C52H46O4 (P-1): theory against experiment

### Volume
| source | value | notes |
|---|---|---|
| DFT (LDA) | 8.433 Å³/atom | calculated |
| HSE06+D3 | 9.242 Å³/atom | calculated |
| rVV10 | 9.093 Å³/atom | calculated |
| expt. | 9.51 Å³/atom | 100 K, diffraction |